AgCuZnSiSe4 in I-4; PET-OMAD-S (machine-learned potential); mean atomic volume: 22.1 Å³ per atom
Ni₂In in No. 63; PET-OMat-S (machine-learned potential); mean atomic volume: 13.9 Å³ per atom [experiment: Ni2In (P63/mmc): volume 13.56 Å³/atom (diffraction)]
BaPt₃Cu₂ in No. 191, under uniaxial strain of +1.2% in the [0001] direction; DFT (PBEsol); mean atomic volume: 17.7 Å³ per atom
HfV in No. 221, spin-parallel state; DFT (LDA) (remark: doubtful); mean atomic volume: 16.4 Å³ per atom
γ-trisilicon tetranitride in No. 227, (111) in-plane biaxial strain of -1.5%; GFN1-xTB (tight binding); mean atomic volume: 8.8 Å³ per atom [experiment: unstrained Si3N4 (P63/m): volume 10.42 Å³/atom (diffraction)]
C₄H₆N₄O₃S₂ in No. 2, 6 GPa; r2SCAN+D3(BJ); mean atomic volume: 8.6 Å³ per atom [experiment: C4H6N4O3S2 (P-1) at ambient pressure: volume 10.81 Å³/atom (100 K, diffraction)]
ScBi₂FeO₆ in No. 148; MACE-MPA-0 (machine-learned potential); mean atomic volume: 13.7 Å³ per atom
In₂GaTeSe₂ in No. 8; PET-OMat-S+D3(BJ) (machine-learned potential); mean atomic volume: 29.5 Å³ per atom
RuPt₄Ni₃ in No. 139; hybrid DFT (HSE06) (remark: doubtful); mean atomic volume: 14.0 Å³ per atom
Nb₂TiCrN₄ in No. 74; DFT (PBEsol); mean atomic volume: 9.7 Å³ per atom
Mg₂Al₂Se₅ in No. 164, 1 GPa; r2SCAN+D3(BJ); mean atomic volume: 22.4 Å³ per atom
wurtzite zinc monoxide in No. 186; DFT (LDA); mean atomic volume: 11.4 Å³ per atom [experiment: volume 11.90 Å³/atom (298 K, diffraction)]